Relaxed structures from a DFT study of interstitial K in BP (F-43m)

They can include metastable forms and reference structures, such as a clean host or a free molecule. Learned potentials proposed many of the starting structures, and made any amorphous part.

A periodic cell (B27KP27, charge -1), relaxed in DD-RSH-CAM with forces of up to 0.19 eV/Å left:
55
Lattice="-6.8043 0 6.8043 0 6.8043 6.8043 -6.8043 6.8043 0" pbc="T T T"
B -4.462 2.19 2.297
B -6.766 4.467 2.341
B -9.007 6.814 2.346
B -4.507 6.765 2.287
B -6.793 9.04 2.26
P -3.344 3.395 3.38
P -5.631 5.636 3.43
P -7.868 7.942 3.402
B -2.099 2.395 4.465
B -4.486 4.49 4.55
B -2.225 6.737 4.543
B -4.531 9.051 4.524
B -8.99 4.434 4.582
B -6.781 6.774 4.556
K -11.507 6.924 5.615
P -5.611 3.33 5.657
P -7.936 5.622 5.655
P -3.37 5.628 5.692
P -5.655 7.918 5.679
P -9.661 8.48 6.03
P -7.942 10.184 5.963
P -6.28 11.81 6.002
B -6.811 4.479 6.717
B -9.014 6.802 6.815
B -4.533 6.757 6.808
B -2.255 8.998 6.795
B -4.581 11.223 6.845
B -6.759 8.982 6.914
B -11.26 9.186 6.939
B -6.875 13.483 6.907
B -9.114 11.365 6.958
P -5.76 5.61 7.822
P -7.922 3.353 7.889
P -10.207 5.655 7.896
P -12.447 7.906 7.966
P -7.954 7.914 7.963
P -3.361 7.86 7.955
P -5.614 10.102 8.031
P -10.24 10.337 8.107
P -7.966 12.445 8.077
B -6.88 6.787 8.944
B -9.035 4.515 9.029
B -4.735 4.585 9.023
B -9.068 9.071 9.126
P -5.621 7.758 10.01
P -7.881 5.665 10.142
P -12.476 10.143 10.137
B -4.847 5.81 10.206
P -10.181 7.895 10.227
P -7.868 10.098 10.265
P -9.849 12.752 10.59
B -6.192 5.019 10.944
B -6.681 8.89 11.332
P -7.895 7.838 12.488
P -10.2 10.16 12.467
